Calculations on tetragonal Sr2As (I4/mmm) with MACE-MPA-0 (machine-learned potential) yield a highest Γ-point phonon frequency of the simulation cell of 143.1 cm-1.

Calculations on trigonal silicon dioxide (P-3m1) with r2SCAN+D3(BJ) (remark: without LO-TO splitting) yield a top zone-centre optical mode of 864 cm-1. When SiO2 (rutile (stishovite), P42/mnm) is measured, the highest zone-centre phonon is 967 cm⁻¹ (Raman scattering).

With LMBJ, we obtain for KMgPCl6 (P312) a calculated Eg of 3.72 eV.

Calculations on rhombohedral ZrV2C2 (R-3m) with DFT-r2SCAN yield an E_form of -0.65 eV atom⁻¹.

Calculations on trigonal ScCuS2 (P3m1) with DFT-r2SCAN yield an E_form of -1.52 eV atom⁻¹.

With TASK, we obtain for tetragonal ordered GaP0.25As0.5Sb0.25 (I-4) a me* of 0.09 m_e.

With DFT (LDA), we obtain for rhombohedral Bi3AlSe6 (R3m) a calculated Eg of 0.17 eV.

With DD-PBE0, we obtain for orthorhombic Fr2CaTe2 (Ibam) a calculated minimum direct band gap of 3.630 eV.